First-principles data

With LDA, we obtain for MnP-type ZrTe [Pnma] an average volume per atom of 24 Å3/atom. In the lab, ZrTe (Pnma) shows a volume of 24.20 Å³/atom (293 K, diffraction).
With MACE-MPA-0+D3(BJ) (machine-learned potential), we obtain for In2GaSe2S [Cm] a G_Hill of 18.27 GPa and a VRH-averaged elastic modulus E of 45.64 GPa.